Computed values

## cubic Al₄SbAs₃ (P-43m)
r2SCANh results
computed band gap Eg: 1.6 eV

## MgLa2O4 (I4/mmm), +0.75% shear strain between [110] and [001]
DFT (LDA) results
computed band gap Eg: 2.3 eV

## cubic ZrN
DFT-HSE06 results
computed band gap Eg: 0.0 eV
experimental value: band gap = 0 eV (NaCl type, a metal, no gap)

## hexagonal CrSi₂, -1.2% axial strain in the [0001] direction
GW (G₀W₀@PBE) results
computed band gap Eg: 0.5 eV
experimental value: unstrained CrSi2 (P6222): band gap = 0.3 eV (300 K)

## Hf2ZrSnO8 (P1)
DFT (LDA) results
computed band gap Eg: 3.3 eV

## tetragonal GeSi₅N₈ (I-4), (001) biaxial strain, ε = -0.8%
DFT (LDA) results
computed band gap Eg: 3.6 eV

## rhombohedral CdZnSSe (R3m)
DFT-PBE results
computed band gap Eg: 1.0 eV
experimental value: Cd0.5Zn0.5S0.5Se0.5 (wurtzite, P63mc): band gap = 2.43 eV (film, 300 K, optical transmission)

## stishovite (SiO₂) (P4₂/mnm), under an applied pressure of 4 GPa
rSCAN results
computed band gap Eg: 6.5 eV
experimental value: SiO2 (P42/mnm) at ambient pressure: optical gap = 8.75 eV (single crystal, 290 K, optical absorption threshold)